monoclinic TlCa<sub>2</sub>ScBr<sub>8</sub> in P2/m, monoclinic by r2SCAN+rVV10 => volume per atom 32.6 Å3/atom
rhombohedral aluminum chloride in R-3, rhombohedral by r2SCAN+rVV10 => volume per atom 22.0 Å3/atom; vs measured: AlCl3 (C2/m): volume = 22.09 Å³/atom (diffraction)